DFT results

PBEsol gives Ag₃Cu₃Sn₂ [No. 187] (-2.4% uniaxial strain along [1-100]) a density of states within about 0.2 eV of the Fermi level of 0.267 states/eV per atom, an energy relative to the unstrained cell of 2.808 meV/atom and a uniaxial stress, positive in tension of -2.118 GPa.
r²SCAN+D3(BJ)-ATM predicts that CO₂ [No. 136] (at 9 GPa) has an enthalpy relative to the P6222 structure of 840.5 meV/atom.
PBEsol gives a 2D sheet of WSe₂ (+6% uniaxial strain in its plane, at right angles to a shortest lattice vector) a work function of 4.98 eV.
r²SCAN predicts that KLiNb₂O₆ [No. 5] (+0.8% biaxial strain in the (001) plane) has a computed band gap of 3.93 eV.
PBEsol gives Ge3Si3N8 [P-6] (-1% biaxial strain in the (0001) plane) a volume of 11.3 Å³ per atom.
PBEsol predicts that Sn2SiGe3 [P3m1] has a lattice constant a of 4.195 Å, a lattice constant c of 10.26 Å, a density of 5.133 g/cm³ and a mean distance to the nearest neighbour of 2.482 Å.
PET-OMAD-S (machine-learned potential) gives Ti₂TaNbN₄ [No. 160] (+0.8% biaxial strain in the (0001) plane) a volume of 10.0 Å³ per atom.
PBE gives Si2N2O [Cmc21] (at 15 GPa) a lowest optical phonon at the zone centre (negative if imaginary) of 214.8 cm⁻¹, a mean electronic relative permittivity of 3.530 and a long-wavelength refractive index (mean over directions) of 1.879. As measured, Si2N2O (sinoite, Cmc21) at ambient pressure has a refractive index of 1.855 (at 589 nm, middle principal value).
PET-MAD-S 1.6 (machine-learned potential) gives Sn6Si5C [P3m1] an energy of formation of 0.53 eV per atom.
optB88-vdW predicts that CdPTe₃ [No. 12] has an energy of formation of -0.05 eV per atom.
PBEsol predicts that ordered Zn₀.₂₅Cd₀.₇₅S [No. 8] (P1 order with 46% unlike pairs) has an energy relative to the Cm order of -6.022 meV/atom.
WC gives FeSb [P63/mmc] a density of states within about 0.2 eV of the Fermi level of 0.859 states/eV per atom, a mean Fermi velocity of 3.376 10⁵ m/s, a spin polarisation near the Fermi level of -35.12 % and a largest spin moment on one atom of 1.185 μB.
PBE gives GeSc2Se2Te2 [Imm2] (remark: doubtful: it includes the strain energy of another functional's geometry) an energy of formation of -0.97 eV per atom.
PBE predicts that Ti3SiO8 [Cmmm] has a computed smallest direct gap of 1.612 eV.
rev-vdW-DF2 predicts that Ga₃AlB₂N₆ [No. 8] has a computed smallest direct gap of 2.067 eV.
PBE gives WS₃ [No. 221] a volume of 25.5 Å³ per atom.
PW91 gives CuPt-ordered InP₀.₅As₀.₅ (-1.5% biaxial strain in the (0001) plane) a volume of 27.8 Å³ per atom.
RPBE predicts that PtCo₃SnS₂ [No. 166] has a net moment of 0.41 μB per atom.
PBEsol gives ScCu₂ [No. 139] a density of states within about 0.2 eV of the Fermi level of 0.385 states/eV per atom, a mean Fermi velocity of 5.022 10⁵ m/s and a melting point of 1119 K. Experimentally, it has a melting point of 1263 K.
PET-OMat-S (machine-learned potential) predicts that Fe₂Co₇Pt [No. 156] has a volume of 11.7 Å³ per atom.
PBEsol gives Mg₂AsO₅ [No. 58] (-3% uniaxial strain along [010]) a volume of 13.0 Å³ per atom.
PBE gives ordered Hf₀.₇₅Zr₀.₂₅N [No. 65] an energy of formation of -1.76 eV per atom.
PET-OMat-S (machine-learned potential) gives Ru4Pt [P-3m1] (-2% biaxial strain in the (0001) plane) an energy relative to the unstrained cell of 22.06 meV/atom and a mean in-plane stress, positive in tension of -13.05 GPa.
PBEsol gives a sheet of TaMoTe4 (+2% biaxial strain in its plane) a computed band gap of 0.00 eV.